AgCNS (Pnnm), Hg incorporated on the Ag sublattice, 1 in 8 by BLYP (remark: doubtful: the moment doesn't fit the electron count, so bands are partly filled on this k-mesh) -> computed width of the largest electronic gap close to E_F 1.433 eV, computed electronic gap between occupied and empty levels 0.000 eV [measured: AgCNS (C2/c): band gap = 3.4 eV (powder, nanostructure, diffuse reflectance)]
Ca₃PtAl₃Sn₂, (101̄0) surface slab, about 12 Å thick (on the ordered crystal's own axes), with Sr for the outermost Ca by LDA -> work function Φ 3.05 eV
CaFeO2Cl (C2/m), (100) surface, 9.4 Å film by SevenNet-0 (machine-learned potential) (remark: not the ground state) -> γ_surf 0.71 J/m^2
Au₅Sn₂Sb₂ (C2/m) by PBEsol -> volume per atom 23.4 Å3/atom
Sr₂CrNbO₆ (C2/m), N incorporated on the O sublattice (5-fold site), 1 in 18 by r2SCAN (remark: not the ground state) -> lattice parameter a 9.640 Å, b lattice parameter 5.562 Å, c 5.587 Å, average bond length at the dopant site (2 nearest neighbors) 1.906 Å, relative change in volume per atom -0.220 %
SrMo₆PS₇ (P1), middle pair by r²SCAN+D3(BJ)+SOC (remark: doubtful: the cells may differ in a second way, such as a distortion that only some of them made, so their differences needn't come from the stated change) -> electronic density of states near the Fermi level (within about 0.4 eV) 0.437 states/eV per atom
V (Pm-3n), (001) surface, 11.2 Å film by PBEsol -> work function Φ 4.35 eV [measured: V (Im-3m): work function = 4.3 eV (bulk)]
In₄N₃As (P3m1), neutral vacancy on the In sublattice (site 2 of 4), 32-atom cell, from the pure elements by MS-B86bl (remark: doubtful) -> E_form 3.00 eV
ZnTiSiO5 (Cc), Cd substituting for Zn, 1 in 4 by SevenNet-l3i5 (machine-learned potential) -> substitution energy E_sub 0.60 eV
MgZnCd₃STe₄ (Cc) by vdW-DF2 (remark: doubtful: it includes the strain energy of another functional's geometry) -> mixing energy relative to Mg₂Cd₃STe₄ and Zn₂Cd₃STe₄ in the Imm2 structure 0.683 meV atom⁻¹
Ag₂Se₃STa₂O₁₄ (Pm) by MACE-MPA-0+D3(BJ) (machine-learned potential) -> bulk modulus B_0 36 GPa
TiCu₂ (P6/mmm) by PBEsol -> electronic density of states near the Fermi level (within about 0.2 eV) 0.699 states/eV per atom, average electron speed at the Fermi level 4.098 10⁵ m/s, arithmetic mean of the Voigt and Reuss shear moduli 65.20 GPa, Young's modulus E in the Hill approximation 171.4 GPa, elastic tensor component C11 280.6 GPa, elastic tensor component C12 120.6 GPa